When NaF2H (R-3m) is measured, the volume is 11.98 Å³/atom (diffraction). According to r2SCAN+rVV10, NaF2H (R-3m) has a volume of 11.2 Å³ per atom. At the DFT (r2SCAN) level, BaSi7P10 (P1) ((001) in-plane biaxial strain of -0.8%) shows a volume of 20.4 Å³ per atom. According to DFT (r2SCAN), Cd2LaRh (Cmcm) has a volume of 22.7 Å³ per atom. At the r2SCAN+rVV10 level, Sn2PtS6 (P-3m1) shows a volume of 21.6 Å³ per atom. According to hybrid DFT (HSE06), NiGeO3 (R-3) has a volume of 9.6 Å³ per atom. At the DFT (PBEsol) level, WMn2Ge (P4/mmm) shows a volume of 12.4 Å³ per atom. At the HSE06+D3 level, Be2F3I (Cm) shows a volume of 20.2 Å³ per atom. At the r2SCAN+D3(BJ) level, AlGaSe2Te (R3m) shows a volume of 24.9 Å³ per atom. According to PBEsol+D3(BJ), La2AsN (P4/mmm) has a volume of 23.1 Å³ per atom. According to MACE-MPA-0 (machine-learned potential), Sc6TeS4 (C2/m) has a volume of 19.8 Å³ per atom. According to BEEF-vdW, MgHg3Se2Te2 (Cmmm) has a volume of 27.6 Å³ per atom. Measurements on C10F8 (P21/c) at ambient pressure find a volume of 11.76 Å³/atom (100 K, diffraction). According to r2SCAN+D4, octafluoronaphthalene (C10F8) (external pressure of 1 GPa) has a volume of 11.2 Å³ per atom. At the DFT (PBEsol) level, Sr2Zn3Al (P-6m2) ((11-20) in-plane biaxial strain of +1%) shows a volume of 25.0 Å³ per atom. According to hybrid DFT (HSE06), V7Ru (Im-3m) has a volume of 12.9 Å³ per atom. According to SevenNet-l3i5 (machine-learned potential), Ti7Mn2 (C2/m) (+0.8% biaxial strain in the (001) plane) has a volume of 15.3 Å³ per atom. At the r2SCAN+SOC level, CaInSn (P63/mmc) (at 0.5 GPa) shows a volume of 26.6 Å³ per atom.